compound  space group  system  method  result  experiment
VNbN2  P63/mmc  -  vdW-DF2  D(E) averaged from about 0.2 eV below to about 0.2 eV above EF 0.309 states/eV per atom  -
hexagonal close-packed Ir  -  under 20 GPa  DFT-r2SCAN  volume change -4.627 %  -
SrMg2N2  P-3m1, trigonal  -3.6% equibiaxial strain in (0001)  PBE0  calculated energy gap 3.52 eV  -
ordered Ga0.5Al0.5N  Pmc2_1, orthorhombic  uniaxial strain ε = -1% along [010]  DFT-PBE  orientationally averaged effective hole mass (harmonic average) 0.598 m_0; strain energy 1.033 meV/atom; longitudinal stress in uniaxial tension (+) or compression (−) -2.950 GPa  -
MgCd2SnO4  Amm2, orthorhombic  uniaxial strain ε = +1% along [010]  PBE+D3(BJ)  electron effective mass m* 0.36 m_0  -
In2AlN2Sb  P3m1, trigonal  -  DFT-HSE06  calculated energy gap 0.00 eV  -
Li2Pd3SC8  R-3m, rhombohedral  -  DFT-PBE  D(E) averaged from about 0.4 eV below to about 0.4 eV above EF 0.568 states/eV per atom  -
chalcopyrite MgSiP2  -  uniaxial strain ε = -0.8% along [001]  HSE06@PBE  calculated energy gap 1.89 eV  unstrained MgSiP2 (chalcopyrite, I-42d): band gap = 2.34 eV (UV-vis-NIR transmittance)
Hf4C3N  Pm-3m  -  DFT-PBEsol  D(E) averaged from about 0.2 eV below to about 0.2 eV above EF 0.173 states/eV per atom  -
BAl3As4  Amm2  -1.5% biaxial strain in the (100) plane  PET-OMat-S+D3(BJ) (machine-learned potential)  average volume per atom 20.0 Å³/atom  -
ordered In0.25Al0.75N  P3m1, trigonal  under 2 GPa  DFT-PBE  electron effective mass m* 0.27 m_0  -
cubic BaFeO3  Pm-3m, cubic  AFM, alternating (111) planes  DFT-PBE  average volume per atom 12.6 Å³/atom  BaFeO3 (R3m): volume = 13.08 Å³/atom (293 K, diffraction)